formula	space group	case	functional	remark	result	measured
BiVSe4	P2/m	-	r2SCAN+rVV10	-	density of states N(E) averaged over approximately E_F ± 0.2 eV 0.578 states/eV per atom; spin polarisation near the Fermi level 37.88 %; largest atomic spin magnetic moment 1.219 μ_B	-
SnSi2	P-3m1	-	DFT-PBE	-	density of states N(E) averaged over approximately E_F ± 0.2 eV 0.301 states/eV per atom	-
YNi2Si2	I4/mmm	-	DFT-PBEsol	-	density of states N(E) averaged over approximately E_F ± 0.2 eV 0.610 states/eV per atom; direction-averaged ω_p 5.072 eV; ħω_p,ab 4.555 eV; c-axis Drude plasma frequency 5.974 eV; orientationally averaged ρλ figure of merit 9.675 10⁻¹⁶ Ω m²; ρ_0λ within the basal plane 11.27 10⁻¹⁶ Ω m²	-
Cr3Si-type Nb3Si	-	at 2 GPa	DFT-PBE	-	density of states N(E) averaged over approximately E_F ± 0.2 eV 1.329 states/eV per atom	-
NbTa3Si4	Pmm2	-	DFT-r2SCAN	-	density of states N(E) averaged over approximately E_F ± 0.2 eV 0.336 states/eV per atom	-
Ag2Ga2Se3Te	P3m1	on the lattice of In2Ga2Se3Te	PBE+D3	-	density of states N(E) averaged over approximately E_F ± 0.2 eV 0.666 states/eV per atom	-
TaCoNiAl	P4mm	-	DFT-PBE	-	density of states N(E) averaged over approximately E_F ± 0.2 eV 0.715 states/eV per atom; Fermi velocity averaged over the Fermi surface 3.325 10⁵ m/s; direction-averaged ω_p 4.711 eV; ħω_p,ab 5.167 eV; c-axis Drude plasma frequency 3.633 eV; orientationally averaged ρλ figure of merit 9.118 10⁻¹⁶ Ω m²	-
Pd3Pt5	I4/mmm	-	DFT (LDA)	-	density of states N(E) averaged over approximately E_F ± 0.2 eV 1.914 states/eV per atom	-
ε-Fe	-	-	DFT-r2SCAN	-	density of states N(E) averaged over approximately E_F ± 0.2 eV 1.151 states/eV per atom; Fermi velocity averaged over the Fermi surface 3.842 10⁵ m/s	-
Hf3Ru2CoAs3	Amm2	-0.75% biaxial strain in the (001) plane	DFT-PBE	-	density of states N(E) averaged over approximately E_F ± 0.2 eV 0.565 states/eV per atom; energy relative to the unstrained structure 1.995 meV/atom; direction-averaged in-plane stress σ_ip (positive for tension) -2.405 GPa	-
PbNi2O3	Cmmm	-	DFT-PBEsol	-	density of states N(E) averaged over approximately E_F ± 0.2 eV 0.642 states/eV per atom; spin polarisation near the Fermi level -31.70 %; largest atomic spin magnetic moment 0.238 μ_B	-
InTiCN	P4/mmm	-	rSCAN	-	density of states N(E) averaged over approximately E_F ± 0.2 eV 0.286 states/eV per atom; Fermi velocity averaged over the Fermi surface 5.467 10⁵ m/s	-
Ti2GeSi3	C2	-1.5% biaxial strain in the (001) plane	vdW-DF-cx	-	density of states N(E) averaged over approximately E_F ± 0.2 eV 0.366 states/eV per atom	-
Ba2CaFeO4	Pmmm	on the lattice of Sr2CaFeO4	DFT-PBEsol	-	density of states N(E) averaged over approximately E_F ± 0.2 eV 0.279 states/eV per atom; spin polarisation near the Fermi level -42.72 %; largest atomic spin magnetic moment 2.878 μ_B	-
NbFeB	P-62m	-	DFT (LDA)	-	density of states N(E) averaged over approximately E_F ± 0.2 eV 0.675 states/eV per atom	-
Ni3Fe	Pmmn	-	DFT-PBEsol	-	density of states N(E) averaged over approximately E_F ± 0.2 eV 0.874 states/eV per atom; spin polarisation near the Fermi level -60.83 %; largest atomic spin magnetic moment 2.720 μ_B; relative energy E_rel (reference: P2/m structure) -34.76 meV/atom	Ni3Fe (phase not stated): ordered moment = 2.97 μB (for Fe, ordered alloy, order about 0.9 assumed, neutron diffraction)
Ba2TiNbO6	P4/mmm	-2% biaxial strain in the (001) plane	DFT-r2SCAN	-	density of states N(E) averaged over approximately E_F ± 0.2 eV 0.204 states/eV per atom	-
KCo2SbAs	I4mm	-1.5% uniaxial strain along [001]	DFT-PBEsol	-	density of states N(E) averaged over approximately E_F ± 0.2 eV 0.446 states/eV per atom; energy relative to the unstrained structure 0.583 meV/atom; applied uniaxial stress (σ > 0 for tension) -0.548 GPa	-
InPbTe	R-3m	-	rev-vdW-DF2	-	density of states N(E) averaged over approximately E_F ± 0.2 eV 0.224 states/eV per atom	-
Hf2Zr2CN3	Imm2	-	DFT-PBEsol	-	density of states N(E) averaged over approximately E_F ± 0.2 eV 0.267 states/eV per atom	-
LiInSe2	P4/mmm	-	DFT-PBEsol	-	density of states N(E) averaged over approximately E_F ± 0.2 eV 0.519 states/eV per atom; Fermi velocity averaged over the Fermi surface 2.868 10⁵ m/s	-
BaSrCd4Si4	Cm	+1% biaxial strain in the (001) plane	PBE+D3	doubtful	density of states N(E) averaged over approximately E_F ± 0.2 eV 0.300 states/eV per atom	-
TaNbS8	P422	+3.6% shear strain between [100] and [001]	DFT-PBEsol	-	density of states N(E) averaged over approximately E_F ± 0.2 eV 0.247 states/eV per atom; energy relative to the unstrained structure 3.113 meV/atom; τ 1.528 GPa	-
Nb2W2Mo	C2/m	-	DFT-PBE	-	density of states N(E) averaged over approximately E_F ± 0.2 eV 0.506 states/eV per atom	-
Pt5InP	P4/mmm	+0.5% biaxial strain in the (110) plane	DFT-PBE	-	density of states N(E) averaged over approximately E_F ± 0.2 eV 0.201 states/eV per atom; energy relative to the unstrained structure 0.929 meV/atom; direction-averaged in-plane stress σ_ip (positive for tension) 1.863 GPa	-
HfTa2NbC4	Cmmm	+3% uniaxial strain along [100]	DFT-PBEsol	-	density of states N(E) averaged over approximately E_F ± 0.2 eV 0.305 states/eV per atom	-
rocksalt VC	-	-	DFT-PBEsol	-	density of states N(E) averaged over approximately E_F ± 0.2 eV 0.541 states/eV per atom; Fermi velocity averaged over the Fermi surface 4.830 10⁵ m/s; G_VRH 226.8 GPa; Young's modulus E in the Hill approximation 553.5 GPa; elastic stiffness constant C11 706.0 GPa; elastic stiffness constant C12 141.5 GPa	shear modulus = 157 GPa (298 K), Young's modulus = 430 GPa (polycrystal, ultrasonic)
InGaAsSb	R3m	+2% biaxial strain in the (0001) plane, other dimensions held	DFT-PBE	-	density of states N(E) averaged over approximately E_F ± 0.2 eV 0.117 states/eV per atom; energy relative to the unstrained structure 7.299 meV/atom; direction-averaged in-plane stress σ_ip (positive for tension) 1.835 GPa	-
La2CuSi	P4/mmm	-	DFT-PBEsol	-	density of states N(E) averaged over approximately E_F ± 0.2 eV 0.764 states/eV per atom; Fermi velocity averaged over the Fermi surface 3.407 10⁵ m/s	-
Sc5N4P	I4/m	+2.25% biaxial strain in the (001) plane	DFT-PBE	-	density of states N(E) averaged over approximately E_F ± 0.2 eV 0.061 states/eV per atom; energy relative to the unstrained structure 14.07 meV/atom; direction-averaged in-plane stress σ_ip (positive for tension) 7.472 GPa	-
Ni3Cu3Sn2	Pmm2	-	DFT (LDA)	-	density of states N(E) averaged over approximately E_F ± 0.2 eV 0.506 states/eV per atom	-
NbPI	P-6m2	+0.5% biaxial strain in the (0001) plane	PBE+D3(BJ)	-	density of states N(E) averaged over approximately E_F ± 0.2 eV 1.008 states/eV per atom; energy relative to the unstrained structure 0.451 meV/atom; direction-averaged in-plane stress σ_ip (positive for tension) 0.350 GPa	-